Simulation summary

Ti3WIr2, (110)-oriented slab, ~9 Å slab cut parallel to {110} of the cubic parent structure, with Co occupying the outermost Ir sites; DFT-PBEsol; computed electronic band gap 0.00 eV
SrY2O4 [Cmcm]; DFT-HSE06; computed electronic band gap 4.65 eV; vs measured: SrY2O4 (Pnma): band gap = 6.1 eV (vacuum-ultraviolet reflectance)
monoclinic YIr3(100) surface [C2/m, monoclinic], 8.6 Å thick; DFT-r2SCAN; computed electronic band gap 0.00 eV; vs measured: bulk YIr3 (R-3m): band gap = 0 eV (a metal, no gap)
hexagonal V2SiN2S2(11-20) surface [P-6m2, hexagonal], 6.0 Å thick; DFT-HSE06 (remark: doubtful); computed electronic band gap 0.67 eV
orthorhombic ScAu3(100) surface [Pmmn, orthorhombic], 9.6 Å thick; DFT-r2SCAN; computed electronic band gap 0.00 eV
monoclinic ScNbO4(110) surface [C2/m, monoclinic], 7.4 Å thick; DFT-HSE06; computed electronic band gap 5.31 eV; vs measured: bulk ScNbO4 (monoclinic wolframite-type, P2/c): band gap = 4.8 eV (powder, UV-vis diffuse reflectance)
Ca4Zn2Al [R-3m]; DFT (LDA); computed electronic band gap 0.00 eV
rhombohedral ordered Rb0.8K0.2H [R-3m, rhombohedral]; HISS; computed electronic band gap 4.40 eV